Formula & Symmetry & System & Method & Remark & Result & experiment \\
\hline
D03 Fe$_{3}$Ge & - & ε$_{biax}$ = +1% in the (110) plane & PBEsol+DMFT & - & largest long-lived d-shell local moment in the paramagnetic state 2.406 μB; largest unscreened (instantaneous) d-shell local moment 2.649 μB & - \\
Zn$_{2}$SnTe$_{2}$Se$_{2}$ & P2, No. 3 & - & HSE06 & - & formation energy from the elements -0.5 eV atom⁻¹ & - \\
rock salt PbTe & Fm$\bar{3}$m, No. 225 & +1.2% [111] uniaxial strain & SevenNet-0 (machine-learned potential) & without LO-TO splitting & highest Γ-point phonon frequency 48 cm^-1 & unstrained PbTe (rocksalt, Fm-3m): highest zone-centre phonon = 25.81 cm⁻¹ (single crystal, 100 K, inelastic neutron scattering) \\
alpha-GeTe & R3m & -1% uniaxial strain along [1-100] & r²SCAN & - & average volume per atom 28 Å³/atom & unstrained GeTe (Fm-3m): volume = 26.81 Å³/atom (diffraction) \\